rhombohedral Sc2Te3 (No. 167) / PBEsol / cell volume per atom: 29.2 Å³ per atom; vs experiment: Sc2Te3 (Fddd): volume = 29.41 Å³/atom (298 K, diffraction)
KAu3Sn3 (Pmmn) / LDA / cell volume per atom: 23.3 Å³ per atom; vs experiment: volume = 23.64 Å³/atom (293 K, diffraction)
Pt3Ni5 (P4/mmm) / PBEsol / cell volume per atom: 12.3 Å³ per atom
monoclinic Mn3CuFe2Ge6 (No. 12) / PET-OMat-S (machine-learned potential) / cell volume per atom: 14.9 Å³ per atom